| Crystal | Space group | Case | Method | Remark | Result | expt. |
|---|---|---|---|---|---|---|
| trigonal BaZn3(BO3)2F2 | P-3 | T = 300 K | r2SCAN | - | lattice thermal conductivity 2.2 W/(m K); isotopically pure lattice thermal conductivity 2.2 W/(m K); lattice thermal conductivity in 100 nm grains 1.8 W/(m K); lattice thermal diffusivity 0.83 mm²/s; isochoric heat capacity 2.61 MJ/(m³ K); heat capacity weighted anharmonic linewidth percent of frequency 3.6 | - |
| monoclinic ZnMnAl4Se8 | C2 | T = 600 K | r2SCAN | - | lattice thermal conductivity (a) 3.0 W/(m K); lattice thermal conductivity (b) 3.7 W/(m K); lattice thermal conductivity (c) 3.0 W/(m K) | - |
| monoclinic Sr6GaRu2O12 | C2/m | T = 300 K | r2SCAN | metallic, and in good metals electrons carry most of the heat; the lattice part leaves out scattering by electrons, so may be too high | lattice thermal conductivity (a) 3.6 W/(m K); lattice thermal conductivity (b) 3.7 W/(m K); lattice thermal conductivity (c) 3.8 W/(m K) | - |
| tetragonal Hf2ZrNi4Sb4 | I-42m | T = 300 K | r2SCAN | - | lattice thermal conductivity (a) 8.6 W/(m K); lattice thermal conductivity (b) 8.6 W/(m K); lattice thermal conductivity (c) 8.0 W/(m K) | - |
| monoclinic Sr7Ru4O19 | C2/m | T = 300 K | r2SCAN | - | lattice thermal conductivity 1.5 W/(m K); isotopically pure lattice thermal conductivity 1.5 W/(m K); lattice thermal conductivity in 100 nm grains 1.3 W/(m K); lattice thermal diffusivity 0.56 mm²/s; isochoric heat capacity 2.61 MJ/(m³ K); heat capacity weighted anharmonic linewidth percent of frequency 4.2 | - |
| orthorhombic Na3IrO4 | Cmmm | T = 600 K | r2SCAN | - | lattice thermal conductivity 3.8 W/(m K); isotopically pure lattice thermal conductivity 3.8 W/(m K); lattice thermal conductivity in 100 nm grains 3.1 W/(m K); lattice thermal diffusivity 1.1 mm²/s; isochoric heat capacity 3.37 MJ/(m³ K); heat capacity weighted anharmonic linewidth percent of frequency 7.1 | - |
| orthorhombic LiMnPO4 | Cmcm | T = 600 K | r2SCAN+U | - | lattice thermal conductivity (a) 3.2 W/(m K); lattice thermal conductivity (b) 2.9 W/(m K); lattice thermal conductivity (c) 3.3 W/(m K) | - |
| MgCuP | Pnma | at 300 K | r2SCAN | - | lattice thermal conductivity (a) 2.4 W/(m K); lattice thermal conductivity (b) 2.6 W/(m K); lattice thermal conductivity (c) 2.4 W/(m K) | thermal conductivity = 2.5 W/(m K) (polycrystal, 340 K, less the electrons' part, total conductivity less Wiedemann-Franz part) |
| RuAsP | P2/m | at 600 K | r2SCAN | - | lattice thermal conductivity 13 W/(m K); isotopically pure lattice thermal conductivity 14 W/(m K); lattice thermal conductivity in 100 nm grains 9.3 W/(m K); lattice thermal diffusivity 5.3 mm²/s; isochoric heat capacity 2.55 MJ/(m³ K); heat capacity weighted anharmonic linewidth percent of frequency 1.0 | - |
| cubic CuGa5O8 | F-43m | T = 600 K | r2SCAN | - | lattice thermal conductivity 2.1 W/(m K); isotopically pure lattice thermal conductivity 2.1 W/(m K); lattice thermal conductivity in 100 nm grains 1.8 W/(m K); lattice thermal diffusivity 0.57 mm²/s; isochoric heat capacity 3.73 MJ/(m³ K); heat capacity weighted anharmonic linewidth percent of frequency 6.2 | - |
| inverse spinel Zn2SnO4 | P4122 | T = 300 K | r2SCAN | - | lattice thermal conductivity (a) 9.5 W/(m K); lattice thermal conductivity (b) 9.5 W/(m K); lattice thermal conductivity (c) 9.9 W/(m K) | - |
| Ca7CuPt2O12 | C2 | at 300 K | r2SCAN | - | lattice thermal conductivity (a) 3.2 W/(m K); lattice thermal conductivity (b) 2.3 W/(m K); lattice thermal conductivity (c) 3.2 W/(m K) | - |
| rhombohedral FeAuF6 | R-3 | T = 300 K | r2SCAN+U | - | lattice thermal conductivity (a) 5.4 W/(m K); lattice thermal conductivity (b) 5.4 W/(m K); lattice thermal conductivity (c) 8.0 W/(m K) | - |
| monoclinic Sr6CoRu2O12 | C2/m | T = 300 K | r2SCAN+U | - | lattice thermal conductivity 3.1 W/(m K); isotopically pure lattice thermal conductivity 3.1 W/(m K); lattice thermal conductivity in 100 nm grains 2.4 W/(m K); lattice thermal diffusivity 1.2 mm²/s; isochoric heat capacity 2.49 MJ/(m³ K); heat capacity weighted anharmonic linewidth percent of frequency 3.1 | - |
| monazite PrPO4 | - | T = 600 K | r2SCAN | - | lattice thermal conductivity 2.1 W/(m K); isotopically pure lattice thermal conductivity 2.1 W/(m K); lattice thermal conductivity in 100 nm grains 1.9 W/(m K); lattice thermal diffusivity 0.73 mm²/s; isochoric heat capacity 2.88 MJ/(m³ K); heat capacity weighted anharmonic linewidth percent of frequency 3.5 | - |
| Ca3InP3 | Pnma | at 600 K | r2SCAN | - | lattice thermal conductivity 1.2 W/(m K); isotopically pure lattice thermal conductivity 1.2 W/(m K); lattice thermal conductivity in 100 nm grains 1.1 W/(m K); lattice thermal diffusivity 0.73 mm²/s; isochoric heat capacity 1.68 MJ/(m³ K); heat capacity weighted anharmonic linewidth percent of frequency 4.2 | - |